First-principles data

PbVO2H (space group P4/mmm) by PBEsol → net spin moment 0.0 μ_B/atom
Ru4Ag2CuNi5 (space group Cm), Cm-ordered, unlike-pair fraction 22% by HSE06 → net spin moment 1.1 μ_B/atom
Ta2Ag9Ni (space group I4/mmm), I4/mmm-ordered, unlike-pair fraction 67% by r²SCAN (remark: doubtful) → net spin moment 0.2 μ_B/atom
SrCuMnGe2 (space group C2) by HSEsol (remark: not the ground state) → net spin moment 0.8 μ_B/atom
Ga4Fe4N (space group I4/mmm) by HSE06 (remark: doubtful) → net spin moment 0.2 μ_B/atom
KNp2Te6 (space group Immm) by LDA → net spin moment 0.7 μ_B/atom
MnWC2 (space group P6_3/mmc), constrained to the MnWN2 lattice by LDA → net spin moment 0.0 μ_B/atom
CrPt6Pb (space group P4/mmm) by revTPSS → net spin moment 0.4 μ_B/atom
Fe2CrCSn (space group P4/mmm) by LDA → net spin moment 0.8 μ_B/atom
NpAlGa (space group P6/mmm), P6/mmm-ordered, unlike-pair fraction 40% by PBEsol+SOC → net spin moment 1.0 μ_B/atom
CoPd2 (space group C2/m), antiferromagnetic order between adjacent (010) planes by HSE06 → net spin moment 0.0 μ_B/atom
MnGaAl3 (space group Imma), +1.5% biaxial strain in the (001) plane by optPBE-vdW → net spin moment 0.1 μ_B/atom
Sc3Co2Al4 (space group P-6), antiferromagnetic order between adjacent (0001) planes by LDA → net spin moment 0.0 μ_B/atom
zinc ferrite (ZnFe2O4) (space group Imma) by vdW-DF-cx → net spin moment 0.0 μ_B/atom
K2AgMnBr6 (space group C2/m), antiferromagnetic order between adjacent (010) planes by PBEsol → net spin moment 0.0 μ_B/atom
MnAu2Al (space group Pmmm), on the lattice of MnAu2Ga by r²SCAN → net spin moment 0.0 μ_B/atom [experiment: unstrained MnAu2Al (Fm-3m): saturation moment per atom 0.775 μB]
Co3AuAl4 (space group P3m1) by r²SCAN+rVV10 → net spin moment 0.6 μ_B/atom
Ca3Ni2O6 (space group R-3c) by HSE06 → net spin moment 0.2 μ_B/atom
Hf3FeIr2 (space group P4/mmm), +1.2% biaxial strain parallel to (001) by SOGGA (remark: doubtful) → net spin moment 0.1 μ_B/atom
NbWCo10 (space group P312) by PBEsol → net spin moment 0.8 μ_B/atom
FeCo3Ge (space group Cmcm), at 6 GPa by vdW-DF2 → net spin moment 1.3 μ_B/atom
Mg2Y2MnS6 (space group C2/m) by PBEsol → net spin moment 0.5 μ_B/atom
CrV2CN2 (space group I4/mmm), constrained to the CrNb2CN2 lattice by v2-sregTM (remark: doubtful) → net spin moment 0.2 μ_B/atom
V2SSe3 (space group Pmn2_1), +3% biaxial strain parallel to (001) by HSE06 → net spin moment 0.4 μ_B/atom
Ca2Co3As4 (space group P4mm) by PBEsol → net spin moment 0.1 μ_B/atom
Fe3Pt2PdNi6 (space group Pmm2) by HSE06 → net spin moment 1.4 μ_B/atom
VCo6Ge6 (space group P6/mmm), constrained to the HfCo6Ge6 lattice by r²SCAN → net spin moment 0.6 μ_B/atom
Cu2CoAl3 (space group P4/mmm) by PBEsol → net spin moment 0.1 μ_B/atom
V2Bi5O12 (space group C2/m), FM by HLE17 → net spin moment 0.1 μ_B/atom
CrSnS2 (space group R-3m), spin-parallel state by optPBE-vdW → net spin moment 0.7 μ_B/atom
TiAg6Al (space group Pmm2) by vdW-DF-C09 → net spin moment 0.1 μ_B/atom
HoCo3B2 (space group P6/mmm) by HISS → net spin moment 0.8 μ_B/atom [experiment: saturation moment per atom 1.627 μB (magnetization at 4.2 K up to 7 T)]